Calculated properties

Sr2OsBiO6 in R-3, rhombohedral by hybrid DFT (HSE06) (remark: doubtful: it includes the strain energy of another functional's geometry) => heat of formation -1.9 eV/atom
LuCo3CuC in P6/mmm, -0.8% uniaxial strain along [0001] by PET-OMat-S (machine-learned potential) => energy relative to the unstrained structure 0.610 meV atom⁻¹, σ_uniaxial (tensile > 0) -2.086 GPa
Sc6Ru3Ir2 in Immm by DFT (r2SCAN) => volume 18 Å3/atom
W3As4 in I4/mmm, tetragonal by MN12-L => DOS within ~0.2 eV of EF 0.530 states/eV per atom
Fe6PtGe in P4/mmm, tetragonal by PBEsol+DMFT => maximum long-time d-shell magnetic moment in the paramagnetic phase 2.018 Bohr magnetons, largest instantaneous d-electron local moment 2.424 Bohr magnetons
CsTaAs2O8 in C2/m, monoclinic, +1% isotropic strain within the (010) plane by DFT (r2SCAN) => energy relative to the unstrained structure 0.157 meV atom⁻¹, average in-plane stress (σxx + σyy)/2 (tensile > 0) 0.408 GPa
Nb2WSi3C6 in P3m1, +4.5% shear strain between [11-20] and [0001] by DFT-LDA => DOS within ~0.4 eV of EF 0.392 states/eV per atom
PtTi4Al5 in P4/m, +1.2% uniaxial strain along [001] by DFT (r2SCAN) => volume 16 Å3/atom
ordered Cd0.125Hg0.375Zn0.5Se in P3m1, trigonal by r²SCANh => theoretical VBM–CBM gap 0.7 eV
ScMo5 in C2/m, monoclinic by DFT (r2SCAN) => Debye temperature from elastic constants 424.4 K
RbGaBr6 in P1, triclinic by HSEsol (remark: doubtful) => average electron effective mass 1.92 m₀
Sr2CaCoS6 in P21/c by PET-OMat-S (machine-learned potential) (remark: without LO-TO splitting) => ω_max(Γ) 378 1/cm
In5AlP2As4 in P4mm, +1% uniaxial strain along [110] by DFT (PBEsol) => a 3.928 angstrom, unit-cell edge length c 16.62 angstrom, mass per unit volume 6.235 g/cm³, ⟨dNN⟩ 2.683 angstrom, shortest Al–neighbor distance in the first coordination shell 2.542 angstrom, distance from Al to its farthest first-shell neighbor 2.794 angstrom
TiNb3Co7Pt in R3m by PET-OMat-S (machine-learned potential) => heat of formation -0.2 eV/atom
wurtzite zinc sulfide in P63mc, hexagonal, under biaxial strain of +3% in the (11-20) plane, other dimensions fixed by DFT (PBEsol) => hole effective mass (harmonic mean over directions) 0.420 m₀, energy relative to the unstrained structure 17.34 meV atom⁻¹, average in-plane stress (σxx + σyy)/2 (tensile > 0) 4.919 GPa; vs observed: unstrained ZnS (P63mc): hole mass 0.49 m_e (in the basal plane, top)
Mg2GaO4 in I4/mmm, tetragonal by optPBE-vdW => DOS within ~0.2 eV of EF 0.718 states/eV per atom
HfAl12 in Fm-3m by DFT (r2SCAN) => DOS within ~0.4 eV of EF 0.377 states/eV per atom
Co5Ag3 in P3m1, spins ferromagnetic by HLE17 => net magnetization 1.1 μB per atom
HfTi2N3 in C2/m, monoclinic by DFT-LDA => volume 10 Å3/atom
Ba2InO4 in I4/mmm, tetragonal by DFT (r2SCAN) => volume 17 Å3/atom
Au3Zn in Immm by DFT (r2SCAN) => optical reflectivity at a wavelength of 589 nm 74.36 %, 589 nm refractive index 1.230, imaginary part of the refractive index at 589 nm 3.770, 193 nm refractive index 1.567, imaginary part of the refractive index at 193 nm 1.498
WSCl4 in P-1 by HSE12s => theoretical minimum direct energy gap 2.766 eV, median ħω of optical transitions 6.271 eV
HfZr3Co4Pd4In4 in P-43m by DFT-LDA => net magnetization 0.2 μB per atom
Mg3Pd3P4 in P-43m, cubic by DFT-LDA => volume 18 Å3/atom